Q: What does r2SCAN give for SnGe7C2 [I-4m2]?
A: The E_f is 0.55 eV per atom.

Task: estimate the PBEsol result for Ga4P2AsSb [Pmm2] (remark: doubtful).
Answer: mh* (harmonic average over directions) 0.109 mₑ

Q: What does HSE03+SOC give for ordered Ba0.5Ca0.5 [P-3m1]?
A: The N(E) within ~0.2 eV of EF is 1.282 states/eV per atom.

Q: What does r²SCAN+D4+SOC give for HgMg3SeTe3 [Amm2]?
A: The conduction-band effective mass is 0.14 mₑ.

Task: estimate the HSE03 result for ZrS [P4/nmm] (+2% biaxial strain in the (001) plane).
Answer: theoretical electronic band gap 0.00 eV
Measurements on unstrained ZrS (NaCl type, Fm-3m) find a band gap of 0 eV (a metal, no gap).

Task: estimate the LDA result for InSbTe4 [C2/m].
Answer: N(E) within ~0.2 eV of EF 0.581 states/eV per atom

Task: estimate the r2SCAN result for NaGaS2 [P-3m1] (keeping the NaAlS2 lattice).
Answer: average distance from each atom to its closest neighbor 2.544 Å and mean Ga-site bond distance (CN = 6) 2.456 Å

Q: What does PBEsol give for Cd2Ge2AsP2Sb [C2] (remark: without LO-TO splitting)?
A: The ω_max(Γ) is 337 cm⁻¹.

Q: What does PBEsol give for B2PAs [P-4m2] (at 16 GPa)?
A: The V/N is 11.5 Å³ per atom.

Q: What does N12 give for Na2BaSrBi2 [P-4m2]?
A: The theoretical direct band gap is 0.634 eV.

Task: estimate the HSE06 result for InScGaAl2N5 [Cm].
Answer: density 4.792 g/cm3, average distance from each atom to its closest neighbor 1.946 Å, a-axis length 16.91 Å, lattice parameter b 3.249 Å, c 4.630 Å and conventional unit cell angle β 105.7 deg

Q: What does HSE06 give for PbCd3Se3Te [Pmm2]?
A: The theoretical direct band gap is 2.240 eV.

Q: What does PBEsol give for Cd6SeTe5 [R3]?
A: The V/N is 33.1 Å³ per atom.

Q: What does r2SCAN give for LuCoIrGe2 [I-4m2] (-0.75% equibiaxial strain in (001))?
A: The N(E) within ~0.2 eV of EF is 0.347 states/eV per atom, the elastic strain energy is 1.597 meV atom⁻¹ and the mean biaxial stress (tension positive) is -2.138 GPa.

Q: What does PBEsol give for AuGa [I41/amd]?
A: The V/N is 16.8 Å³ per atom.
Experiment gives AuGa (Pnma) a volume of 17.14 Å³/atom (diffraction).

Q: What does LDA give for Rb2AuInBr4 [P2/m]?
A: The mh* (harmonic average over directions) is 1.078 mₑ.

Q: What does PBEsol give for Cd3ZnS2Te2 [R3m]?
A: The elastic stiffness c44 is 13.85 GPa, the Poisson's ratio (Hill) is 0.350, the longitudinal wave velocity of the polycrystalline aggregate is 3.708 km/s, the polycrystalline transverse sound velocity is 1.781 km/s and the ΘD (elastic) is 197.1 K.

Q: What does r2SCAN give for Cs2TeO4 [I4/mmm]?
A: The conduction-band effective mass is 0.75 mₑ.

Q: What does PBEsol give for Ni2SiO4 [Fd-3m] (+0.8% equibiaxial strain in (110))?
A: The min. optical phonon freq. at Γ (imag. as negative) is 158.3 cm⁻¹.

Q: What does HISS give for LiGaSe2 [P-4m2]?
A: The theoretical direct band gap is 2.804 eV.
As measured, LiGaSe2 (Pna21) has a band gap of 3.3 eV (powder, diffuse reflectance).

Task: estimate the PET-MAD-S 1.6 (machine-learned potential) result for Cs2SICl3Br2 [Fmm2].
Answer: E_f -1.13 eV per atom

Q: What does AM05 give for Si4CGe3 [Amm2] (at 9 GPa)?
A: The N(E) within ~0.2 eV of EF is 0.082 states/eV per atom.

Task: estimate the r2SCAN result for CaMg2CdO4 [Cmmm].
Answer: theoretical electronic band gap 2.95 eV

Q: What does r²SCAN+rVV10 give for YMn2SnSi [Cmcm]?
A: The magnetic moment is 1.45 μB/atom.